A neutral arsenic-on-aluminum antisite defect (As_Al) (site 1 of 3) in Ga3Al3P4As2 (space group P3m1) (48 atoms per supercell) was studied in HSE06, where its calculated widest gap near the Fermi level equals 0.453 eV and its calculated gap between filled and empty levels equals 0.453 eV.
Within PBEsol, indium on the titanium site (In_Ti) in Mg2ZrTiO6 (space group P4mm) (1-in-4 replacement) (remark: doubtful: the moment doesn't fit the electron count, so bands are partly filled on this k-mesh) is found to have a calculated widest gap near the Fermi level of 3.296 eV and a calculated gap between filled and empty levels of 0.000 eV.
A neutral Zn-on-Mg antisite (site 2 of 2) in Mg2HgZn3Te6 (space group P3m1) (36-atom cell) was studied in HSE06, where its calculated widest gap near the Fermi level equals 1.336 eV and its calculated gap between filled and empty levels equals 1.336 eV.
Bismuth on the selenium site (Bi_Se) in Ag2InBSe4 (space group I-4) (1-in-16 replacement) was studied in r2SCAN+D3(BJ)-ATM, where its calculated widest gap near the Fermi level equals 0.358 eV and its calculated gap between filled and empty levels equals 0.358 eV.
Mg2Cd3ZnS6 (space group P3m1) was studied in PBEsol, where its calculated widest gap near the Fermi level equals 1.595 eV and its calculated gap between filled and empty levels equals 1.595 eV.
Within HSE12, the neutral platinum vacancy (V_Pt) in Zr2FePtSb2 (space group I-42d) (24 atoms per supercell) is found to have a calculated widest gap near the Fermi level of 1.162 eV and a calculated gap between filled and empty levels of 1.162 eV.
Mg substituting for Bi (site 1 of 2) in BiTaO4 (space group P-1) (1 in 4) was studied in HSE06, where its calculated widest gap near the Fermi level equals 2.914 eV, its calculated gap between filled and empty levels equals 0.915 eV, its net spin moment of the cell equals 1 μB and its largest spin moment on one atom equals 0.247 μB. Experiment gives undoped BiTaO4 (P-1) a band gap of 3.06 eV (powder, UV-vis diffuse reflectance).
Within HSE06, Ti substituting for Cr in K2LiCrF6 (space group Fm-3m) (1 in 4) is found to have a calculated widest gap near the Fermi level of 2.934 eV, a calculated gap between filled and empty levels of 2.838 eV, a net spin moment of the cell of 10 μB and a largest spin moment on one atom of 2.854 μB.
Cu2WO4 (space group P-1) was studied in GW (G0W0 from r2SCAN), where its calculated widest gap near the Fermi level equals 2.075 eV and its calculated gap between filled and empty levels equals 2.075 eV. In experiments on Cu2WO4 (P1), the band gap is 1.97 eV (powder, diffuse reflectance).
KNaWO2F4 (space group P4/nmm) was studied in DD-RSH-CAM, where its calculated widest gap near the Fermi level equals 7.485 eV and its calculated gap between filled and empty levels equals 7.485 eV.
Neutral interstitial oxygen (O_i) in Y2Sc4O9 (space group Cm) (30 atoms per supercell) was studied in TM, where its calculated widest gap near the Fermi level equals 3.436 eV and its calculated gap between filled and empty levels equals 3.436 eV.
ScAlN2 (space group P2/m) was studied in HSEsol, where its calculated widest gap near the Fermi level equals 1.831 eV and its calculated gap between filled and empty levels equals 1.831 eV.
Within revTPSS, tin on the aluminum site (Sn_Al) (site 4 of 6) in Al3As2Sb (space group Pm) (1-in-12 replacement) is found to have a calculated widest gap near the Fermi level of 0.355 eV and a calculated gap between filled and empty levels of 0.000 eV.
Within HSEsol, boron on the carbon site (B_C) (site 2 of 2) in Rb2PtC4N4 (space group C2/c) (1-in-16 replacement) is found to have a calculated widest gap near the Fermi level of 1.642 eV, a calculated gap between filled and empty levels of 1.582 eV, a net spin moment of the cell of 1 μB and a largest spin moment on one atom of 0.385 μB.
Within TPSS, a neutral hydrogen interstitial defect (H_i) in YAgZrS4 (space group Imma) (28 atoms per supercell) is found to have a calculated widest gap near the Fermi level of 0.803 eV and a calculated gap between filled and empty levels of 0.000 eV.
Within evGW0@r2SCAN, iron on the calcium site (Fe_Ca) in scheelite-type CaMoO4 (1-in-4 replacement) is found to have a calculated widest gap near the Fermi level of 3.401 eV and a calculated gap between filled and empty levels of 3.401 eV. Measurements on undoped CaMoO4 (I41/a) find a band gap of 3.87 eV (powder, optical band gap).
Arsenic on the selenium site (As_Se) in chalcopyrite CuAlSe2 (1-in-16 replacement) was studied in r²SCAN, where its calculated widest gap near the Fermi level equals 1.514 eV and its calculated gap between filled and empty levels equals 0.000 eV. Experiment gives undoped CuAlSe2 (chalcopyrite, I-42d) a band gap of 2.71 eV.
Within HSE06, Na substituting for Sn in cubic BaSnO3 (space group Pm-3m) (1 in 8) is found to have a calculated widest gap near the Fermi level of 3.026 eV, a calculated gap between filled and empty levels of 0.065 eV, a net spin moment of the cell of 3 μB and a largest spin moment on one atom of 0.294 μB. In experiments on undoped BaSnO3 (perovskite, Pm-3m), the band gap is 3.1 eV.
Within DD-RSH-CAM, the neutral oxygen vacancy (V_O) (site 6 of 8) in Na2Te3Mo3O16 (space group C2) (24 atoms per supercell) (remark: doubtful) is found to have a calculated widest gap near the Fermi level of 3.917 eV. In experiments on undoped Na2Te3Mo3O16 (C2), the band gap is 2.95 eV.
Within HSE06, zirconium on the hafnium site (Zr_Hf) (10-fold site) in HfNiSi (space group R-3m) (Zr doping level: 8.33%) (remark: doubtful: the cells may differ in a second way, such as a distortion that only some of them made, so their differences needn't come from the stated change) is found to have a calculated widest gap near the Fermi level of 0.289 eV and a calculated gap between filled and empty levels of 0.289 eV.
The neutral oxygen vacancy (V_O) (site 3 of 3) in Ga2O3 (space group R3m) (35 atoms per supercell) was studied in GW (G0W0 from r2SCAN) (remark: doubtful), where its calculated widest gap near the Fermi level equals 2.077 eV. Measurements on undoped Ga2O3 (phase not stated) find a band gap of 4.6 eV (probably optical gap).
Sr2CuF6 (space group Cmce) was studied in HSE06 (remark: doubtful), where its calculated widest gap near the Fermi level equals 5.527 eV.
Within mBJ, rhenium on the zinc site (Re_Zn) in chalcopyrite ZnGeAs2 (1-in-8 replacement) is found to have a calculated widest gap near the Fermi level of 0.529 eV and a calculated gap between filled and empty levels of 0.000 eV. When undoped ZnGeAs2 (I-42d) is measured, the band gap is 1.15 eV.
Within LDA, ZnSiO3 (space group Ibam) is found to have a calculated widest gap near the Fermi level of 3.460 eV and a calculated gap between filled and empty levels of 3.460 eV.
Calcium on the strontium site (Ca_Sr) in SrO2 (space group Cmcm) (1-in-12 replacement) was studied in mBEEF, where its calculated widest gap near the Fermi level equals 3.145 eV and its calculated gap between filled and empty levels equals 3.145 eV.
Within HSE06, bromine on the chlorine site (Br_Cl) in BaH2O7Cl2 (space group C2/c) (1-in-4 replacement) is found to have a calculated widest gap near the Fermi level of 6.500 eV and a calculated gap between filled and empty levels of 6.500 eV.
Within HSE06, CaTiP2O8 (space group C2/m) is found to have a calculated widest gap near the Fermi level of 4.158 eV and a calculated gap between filled and empty levels of 4.158 eV.
Ag substituting for Cu in chalcopyrite CuGaTe2 (space group I-42d) (10% Ag) was studied in HSE06, where its calculated widest gap near the Fermi level equals 1.300 eV and its calculated gap between filled and empty levels equals 1.300 eV. Experiment gives undoped CuGaTe2 (chalcopyrite, I-42d) a band gap of 1.23 eV.
Within PBEsol+D3(BJ), sulfur on the oxygen site (S_O) (4-fold site) in post-perovskite MgGeO3 (1-in-18 replacement) is found to have a calculated widest gap near the Fermi level of 1.249 eV and a calculated gap between filled and empty levels of 1.249 eV. Measurements on undoped MgGeO3 (Pbca) find an optical gap of 5.68 eV (polycrystal, 295 K, diffuse reflectance).
Within r2SCAN0, a neutral Sb-on-In antisite (next to 1 As and 3 Sb) in In2Al4AsSb5 (space group P1) (24-atom cell) is found to have a calculated widest gap near the Fermi level of 0.946 eV and a calculated gap between filled and empty levels of 0.946 eV.
Ag2CdSnS4 (space group Pm) was studied in mBEEF, where its calculated widest gap near the Fermi level equals 0.416 eV and its calculated gap between filled and empty levels equals 0.000 eV.
Within HSE06, germanium on the carbon site (Ge_C) (site 1 of 3) in 6H-SiC (Ge doping level: 4.17%) (remark: doubtful: the cell isn't fully relaxed) is found to have a calculated widest gap near the Fermi level of 1.165 eV and a calculated gap between filled and empty levels of 1.165 eV. As measured, undoped SiC (6H, P63mc) has a band gap of 2.86 eV (298 K, indirect).